Formula; Space group; Case; Functional; Remark; Result; expt.
rhombohedral GeRhTe3; R-3, rhombohedral; -; LDA; -; calculated smallest direct gap 0.584 eV; -
rhombohedral PtSe6Sn2; R-3, rhombohedral; -; HSEsol; -; "calculated smallest direct gap 1.827 eV; hole eff. mass (directional harmonic avg.) 0.362 mₑ"; -
tetragonal Cd4MgO5; I4/mmm, tetragonal; -; HSE06; -; calculated smallest direct gap 2.299 eV; -
tetragonal zinc aluminum selenide(1 0 1) surface; I-42m, tetragonal; 4.9 Å film; BLYP; -; calculated smallest direct gap 1.875 eV; bulk ZnAl2Se4 (I-4): band gap = 3.5 eV (single crystal, 298 K)
tetragonal germanium ditelluride(1 1 0) surface; I-42d, tetragonal; 12.4 Å film; GW (G0W0 from r2SCAN); -; calculated smallest direct gap 1.072 eV; -
Cd5Se3Te2; R3m; (010) surface, 8.8 Å film; HISS; -; calculated smallest direct gap 2.431 eV; CdSe0.6Te0.4 (hexagonal, P63mc): band gap = 1.55 eV (film, optical absorption)
monoclinic AgF4Sc; P2_1/c, monoclinic; -; HISS; -; "calculated smallest direct gap 5.315 eV; hole eff. mass (directional harmonic avg.) 2.965 mₑ"; -
monoclinic CuNbTe2(0 1 0) surface; P2_1/m, monoclinic; 3.8 Å film; r2SCAN+SOC; doubtful: the gap is so narrow that the bands may be crossed or inverted; calculated smallest direct gap 0.294 eV; -
monoclinic zinc tungstate; P2_1/c, monoclinic; -; HISS; -; calculated smallest direct gap 2.594 eV; -
rhombohedral BiCuS2; R-3m, rhombohedral; -; HSE06; -; calculated smallest direct gap 2.435 eV; BiCuS2 (Pnma): band gap = 1.65 eV
TiCl2; R3m; sheet, 4 layers; r2SCAN+D3(BJ); -; calculated smallest direct gap 1.121 eV; -
trigonal HgPSb(11-20) surface; P3m1, trigonal; 7.7 Å film; N12-SX; -; calculated smallest direct gap 0.714 eV; -
monoclinic AgCd2GaSe4(0 1 0) surface; Cm, monoclinic; 8.4 Å film; PBEsol+D3(BJ); -; calculated smallest direct gap 1.233 eV; bulk AgCd2GaSe4 (Pmn21): band gap = 1.7 eV (293 K, optical absorption edge)
orthorhombic Mg2O3Zn(0 1 0) surface; Ama2, orthorhombic; 7.9 Å film; HISS; -; calculated smallest direct gap 4.726 eV; -
orthorhombic Ba5SSe4; Immm, orthorhombic; -; LDA; -; calculated smallest direct gap 1.888 eV; -
tetragonal AgAuBr4Cl2Cs2(1 0 0) surface; I4/mmm, tetragonal; 11.3 Å film; r2SCAN; -; calculated smallest direct gap 1.036 eV; -
trigonal AsIn4PSb2(11-20) surface; P3m1, trigonal; 11.0 Å film; r2SCAN; -; calculated smallest direct gap 0.974 eV; -
hexagonal FrLuS2(11-20) surface; P6_3/mmc, hexagonal; 4.0 Å film; r2SCAN; -; calculated smallest direct gap 3.332 eV; -
monoclinic AsGaIn2P2(0 1 0) surface; Cm, monoclinic; 6.1 Å film; r2SCAN+D3(BJ)-ATM; -; calculated smallest direct gap 1.211 eV; -
tetragonal Br2Cl4Rb2Zr(1 0 1) surface; I4/m, tetragonal; 11.9 Å film; HSE12; -; calculated smallest direct gap 4.989 eV; bulk Br2Cl4Rb2Zr (alloy, Fm-3m): optical gap = 3.78 eV (optical band gap)
orthorhombic cadmium telluride(0 1 0) surface; Pbca, orthorhombic; 13.8 Å film; WC; -; calculated smallest direct gap 1.404 eV; bulk CdTe (F-43m): band gap = 1.5 eV (bulk)
trigonal CF2Y2(11-20) surface; P-3m1, trigonal; 7.3 Å film; HSE06; -; calculated smallest direct gap 1.890 eV; -
Ba2CaWO6; C2/m; -; r2SCAN; -; calculated smallest direct gap 3.336 eV; Ba2CaWO6 (I4/m): band gap = 3.6 eV (powder, diffuse reflectance)
HgGeSe; P21/m; (100) surface, 7.9 Å film; HSE06; -; calculated smallest direct gap 1.122 eV; -